1. Ir2TlGe2 in P-3m1: PET-OMat-S (machine-learned potential) formation energy per atom 0.1 eV per atom
2. PbSnNb2O6 in P4/mmm: PBEsol unit-cell edge length a 4.031 Å, c-axis lattice parameter 8.050 Å, crystal density 7.714 g/cm³, average nearest-neighbor distance 2.179 Å, minimum first-shell distance around Sn 2.845 Å, longest center-to-vertex distance in the Sn coordination polyhedron 2.851 Å
3. LaAlO3 in Imma, at 9 GPa: PBE (remark: doubtful: it includes the strain energy of another functional's geometry) ΔH relative to Pm-3m -1.67 meV/atom
4. calcite-type GaBO3 in R-3c: PBE volume per atom 9 Å³ per atom; vs lab value: volume 8.53 Å³/atom (100 K, diffraction)
5. CoPtCu in P3m1: PBE (remark: not the ground state) crystal density 13.35 g/cm³, average nearest-neighbor distance 2.568 Å, unit-cell edge length a 2.675 Å, c-axis lattice parameter 6.375 Å, average Pt-site bond length (12 nearest neighbors) 2.675 Å
6. ordered GaP0.25As0.25Sb0.5 in P3m1: PBEsol (remark: doubtful) C44 28.20 GPa, Voigt-Reuss-Hill Poisson ratio ν_VRH 0.332, empirically predicted hardness HV 3.466 GPa, speed of sound (longitudinal, polycrystalline) 4.176 km s⁻¹, transverse elastic wave velocity in the polycrystal 2.093 km s⁻¹, Debye characteristic temperature from elastic data 239.4 K
7. ordered Mg0.25Zn0.75O in Cm, uniaxially strained by +2% along [001]: PBE unit-cell edge length a 11.96 Å, lattice parameter b 3.267 Å, c-axis lattice parameter 5.792 Å, crystal density 4.773 g/cm³, average nearest-neighbor distance 1.998 Å, minimum first-shell distance around Mg 1.984 Å
8. Ga3B2As4Sb in R3m: PBE volume per atom 21 Å³ per atom